crystal & symmetry & case & method & remark & result & experiment \\
\hline
CaCo2Ge2 & Fmmm & - & HSE06 hybrid DFT & - & N(E) within ~0.4 eV of EF 0.234 states/eV per atom & - \\
cubic Cs2NaScH6 & Fm-3m & - & DFT (PBEsol) & - & lowest q = 0 optical phonon frequency ν_opt (minus sign if imaginary) 70.55 1/cm; mean electronic dielectric constant ε∞ 3.754; directionally averaged long-wavelength refractive index 1.938; birefringence Δn (ne − no) 0.000 & - \\
rhombohedral SnGeBi2Te5 & R3m & - & r2SCAN+rVV10 & - & E_f -0.20 eV/atom & - \\
tetragonal Ru2Pd4NiPtGe4 & I-42m & - & SevenNet-l3i5 (machine-learned potential) & doubtful: the cell and its end members may not have kept one structure & formation energy referenced to the P-4m2 phases of RuPd2NiGe2 and RuPd2PtGe2 9.084 meV atom⁻¹ & - \\
orthorhombic Cs3TaS2Se2 & Fmm2 & (001) in-plane biaxial strain of -1% & DFT (PBEsol) & without LO-TO splitting & highest phonon wavenumber at q = 0 (without LO–TO splitting) 429 1/cm & - \\
BaSrTa4O12 & P2/m & - & HISS & - & G_VRH 71.43 GPa; Hill-averaged Young's modulus 183.2 GPa; maximum phonon frequency at Γ (simulation cell) 886.7 1/cm; Poisson's ratio from the Hill-averaged bulk and shear moduli 0.282; polycrystalline longitudinal sound velocity 5.489 km s⁻¹; S-wave velocity of the polycrystalline material 3.023 km s⁻¹ & - \\
tetragonal Hf4Cr & I4/m & in the Hf4W lattice & MACE-MPA-0 (machine-learned potential) & without LO-TO splitting & highest phonon wavenumber at q = 0 (without LO–TO splitting) 147 1/cm & - \\
triclinic CaCl4 & P-1 & in the SrCl4 lattice & r2SCAN meta-GGA & - & static dielectric constant 9.6 & - \\
tetragonal TiMoRu3Co3 & P-4m2 & - & PBEsol+DMFT & - & largest long-lived d-shell local moment in the paramagnetic state 0.401 μ_B; largest unscreened (instantaneous) d-shell local moment 1.763 μ_B; quasiparticle mass enhancement 1.412 & - \\
tetragonal Ir8PdPt & P4/m & - & AM05 & - & N(E) within ~0.4 eV of EF 1.058 states/eV per atom & - \\
cubic magnesium telluride & F-43m & uniaxial [110] strain of -1% & r2SCAN meta-GGA & - & mean atomic volume 33.6 Å3/atom & unstrained MgTe (P63mc): volume 32.42 Å³/atom (diffraction) \\
HfAu2Zn & P4/mmm & - & OFR2 & - & mean atomic volume 17.0 Å3/atom & - \\
hexagonal zinc diphosphide & P63/mmc & - & r2SCAN meta-GGA & - & E_f 0.14 eV/atom & ZnP2 (phase not stated): formation enthalpy -24.3 kcal/mol (298 K) \\
tetragonal NbV2Rh3 & P4/mmm & - & r2SCAN meta-GGA & - & E_f -0.42 eV/atom & - \\
hexagonal Y3PtAl3Sn2 & P-62m & - & optB88-vdW & - & N(E) within ~0.2 eV of EF 0.537 states/eV per atom & - \\
monoclinic TaW2Ti & Pm & - & r2SCAN meta-GGA & - & E_f -0.03 eV/atom & - \\